We ran optB88-vdW on trigonal Ge4Si5Sn3 (P31m) and found that its density of states N(E) averaged over approximately EF ± 0.4 eV is 0.090 states/eV per atom.

When a tetragonal BMo(110) slab (I4_1/amd) (5.5 Å thin film) is calculated with DFT-PBEsol, the work function Φ is 4.82 eV.

When a trigonal Al2GaP3(11-20) slab (P3m1) (3.9 Å thin film) is calculated with DFT-PBEsol, the theoretical band-gap energy is 2.03 eV.

When a neutral missing zirconium atom in tetragonal ordered Zr0.5Ti0.5O2 (I-4m2) (30-atom host supercell, chemical potentials taken from the elemental phases) is calculated with DFT-PBE, the E_form is 15.81 eV.

We ran PET-MAD-S 1.6 (machine-learned potential) on alpha-AlF3 (R-3c) and found that its volume is 10.7 Å³/atom. In the lab, it shows a volume of 10.90 Å³/atom (diffraction).

We ran DFT-r2SCAN on a hexagonal Al6LaY(11-20) slab (P-6m2) (9.6 Å thin film) and found that its work function Φ is 3.60 eV.

We ran revPBE on the neutral hydrogen interstitial in tetragonal Ba2O4Ti (I4/mmm) (35-atom host supercell, chemical potentials taken from the elemental phases) (remark: doubtful: it includes the strain energy of another functional's geometry) and found that its E_form is 2.40 eV.

When a (10-10) film of CdSe (about 15 Å thick) is calculated with RPBE, the electron affinity χ is 4.39 eV.

When an orthorhombic As2Ga3P(100) slab (Pmn2_1) (7.9 Å thin film) is calculated with DFT-PBEsol, the ionization potential is 5.09 eV.

When a β-Ga2O3(100) slab (C2/m) (6.0 Å thin film) is calculated with DFT-PBEsol, the ionization potential is 7.10 eV.

We ran DFT-PBE on a bismuth dopant on a silicon site (site 1 of 2) in monoclinic ordered Ge1.5Si1.5N4 (C2) (sublattice concentration 1/6) (remark: doubtful: the moment doesn't fit the electron count, so bands are partly filled on this k-mesh) and found that its theoretical maximum gap around the Fermi energy is 0.932 eV and its theoretical energy separation between the highest filled and lowest empty states is 0.000 eV.

When baddeleyite (O2Zr) is calculated with HSE06@PBE, the theoretical band-gap energy is 5.60 eV. Experiment gives it a band gap of 5.5 eV.

We ran DFT-PBE on FeB-type TiSi (Pnma) and found that its volume is 14.9 Å³/atom.

We ran DFT-r2SCAN on a trigonal O2Sn(0001) slab (P3_221) (6.4 Å thin film) (remark: doubtful: it includes the strain energy of another functional's geometry) and found that its surface energy per unit area is 0.82 J/m2.

When a two-dimensional crystal of 2H-GaS (2L) is calculated with DFT (LDA), the theoretical band-gap energy is 1.96 eV. In experiments on GaS (hexagonal layered, P63/mmc), the optical gap is 3.02 eV (few layers, film, 2 layers, UV-visible absorption spectroscopy).

We ran DFT-HSE06 on CdHg2S3 (P3m1) and found that its theoretical maximum gap around the Fermi energy is 0.792 eV and its theoretical energy separation between the highest filled and lowest empty states is 0.792 eV.